{"compound": "LaLu(BO3)2", "space_group": "No. 11", "method": "PBE", "formation energy [eV per atom]": -3.02}
{"compound": "Li3Be2Al2F13", "space_group": "No. 149", "method": "r2SCAN", "volumetric mass density [g/cm3]": 2.54, "formation energy with respect to competing phases [meV/atom]": 68, "E_coh [eV per atom]": 5.04}
{"compound": "KO2H3", "space_group": "No. 14", "method": "HSE06+D3", "magnetic moment [μB per atom]": 0.00}
{"compound": "AgBiP2Se6", "space_group": "No. 146", "method": "optB86b-vdW", "volume [A^3/atom]": 25.5, "measured": "AgBiP2Se6 (R-3): volume = 25.30 Å³/atom (293 K, diffraction)"}
{"compound": "BaAl2SiTe6", "space_group": "P1", "method": "r2SCAN+rVV10", "volumetric mass density [g/cm3]": 4.88, "formation energy with respect to competing phases [meV/atom]": 30, "E_coh [eV per atom]": 3.69}
{"compound": "K2UGeO6", "space_group": "No. 84", "method": "r2SCAN+rVV10", "computed direct band gap [eV]": 2.60}
{"compound": "CaTaBO5", "space_group": "C2/c", "method": "r2SCAN", "volume [A^3/atom]": 11.0}
{"compound": "(0001) hcp Ru surface", "space_group": "No. 194", "method": "r2SCAN", "surface energy γ [J/m²]": 2.84}
{"compound": "Cu3Hg(OH)6Cl2", "space_group": "R-3m", "method": "r2SCAN+rVV10", "magnetic moment [μB per atom]": 0.00}
{"compound": "Rb2K2AuSb", "space_group": "No. 187", "method": "r2SCAN+rVV10", "G [GPa]": 8, "Young's modulus of elasticity [GPa]": 21}
{"compound": "CsTiBr3", "space_group": "No. 63", "method": "r2SCAN", "volume [A^3/atom]": 32.8, "measured": "CsTiBr3 (P63/mmc): volume = 32.27 Å³/atom (diffraction)"}
{"compound": "inverse spinel NiFe2O4", "space_group": "No. 74", "system": "element: Fe", "method": "PBEsol+U+V", "mean linear-response U [eV]": 6.12, "mean extended Hubbard parameter V for metal–ligand pairs (linear response) [eV]": 1.10, "d-orbital contribution to the valence band maximum from PBEsol+U+V [%]": 14}
{"compound": "AlTiO3", "space_group": "No. 148", "method": "r2SCAN", "maximum magnetic moment on an individual atom [μB]": 0.64, "volume magnetization μ0M [T]": 0.00, "E(lowest non-FM order) − E(FM) [meV per magnetic atom]": -6}
{"compound": "Mn3V2O8", "space_group": "C2/m", "method": "r2SCAN", "volume [A^3/atom]": 10.6, "measured": "Mn3V2O8 (Cmce): volume = 11.99 Å³/atom (diffraction)"}
{"compound": "MnFeIr4", "space_group": "No. 123", "method": "r2SCAN", "volumetric mass density [g/cm3]": 17.83, "formation energy with respect to competing phases [meV/atom]": 58, "E_coh [eV per atom]": 6.24, "DOS at the Fermi level [per eV per atom]": 0.71}
{"compound": "Ca3Gd2Pb3", "space_group": "P63/mcm", "method": "r2SCAN+rVV10", "formation energy [eV per atom]": -0.70}
{"compound": "Rb3NbO2(O2)2", "space_group": "No. 1", "method": "r2SCAN", "formation energy [eV per atom]": -1.85}
{"compound": "Mn3AlO6", "space_group": "Pna21", "method": "r2SCAN", "volume [A^3/atom]": 10.3}
{"compound": "BaRhBi", "space_group": "No. 198", "method": "r2SCAN+rVV10", "volumetric mass density [g/cm3]": 8.13, "formation energy with respect to competing phases [meV/atom]": 104, "E_coh [eV per atom]": 4.17, "DOS at the Fermi level [per eV per atom]": 0.25}
{"compound": "Mn2SnSeS3", "space_group": "No. 38", "method": "HSE06", "volume [A^3/atom]": 21.1}
{"compound": "KCrCl3", "space_group": "No. 62", "method": "PBE", "magnetic moment [μB per atom]": 0.80}
{"compound": "Cs3LaSb2", "space_group": "No. 72", "method": "HSE06", "computed bandgap [eV]": 1.52}
{"compound": "CeNH", "space_group": "R-3m", "method": "the RPA on formation and cohesion (on PBE's orbitals)", "energy of formation from the elements within the RPA [eV per atom]": -1.06}
{"compound": "Sr2Cd17", "space_group": "No. 166", "method": "r2SCAN", "volumetric mass density [g/cm3]": 7.78, "formation energy with respect to competing phases [meV/atom]": 6, "E_coh [eV per atom]": 1.33, "DOS at the Fermi level [per eV per atom]": 0.37}
{"compound": "YBi2O4Cl", "space_group": "No. 123", "method": "r2SCAN", "formation energy [eV per atom]": -2.23}
{"compound": "YCoP", "space_group": "No. 109", "system": "NM calculation", "method": "r2SCAN", "G [GPa]": 63, "Young's modulus of elasticity [GPa]": 164}
{"compound": "alpha-FeF3", "system": "element: Fe", "method": "r2SCAN+U+V", "average Hubbard interaction ⟨U⟩ by the linear-response (LR) method at the r2SCAN level [eV]": 4.89, "r2SCAN linear-response inter-site V averaged over the ligands [eV]": 1.16}
{"compound": "SrPbF6", "space_group": "R-3", "method": "r2SCAN+rVV10", "magnetic moment [μB per atom]": 0.00}
{"compound": "CsPrSe2", "space_group": "No. 166", "method": "PBE", "remark": "4f moments left out", "magnetic moment [μB per atom]": 0.00}
{"compound": "LiSmS2", "space_group": "No. 186", "method": "vdW-DF-cx", "volumetric mass density [g/cm3]": 4.37, "formation energy with respect to competing phases [meV/atom]": 41}
{"compound": "MgMnF4", "space_group": "P21/c", "method": "r2SCAN+U+rVV10", "volume [A^3/atom]": 11.8}
{"compound": "groutite (MnO(OH))", "method": "r2SCAN", "volume [A^3/atom]": 8.8, "measured": "volume = 8.72 Å³/atom (diffraction)"}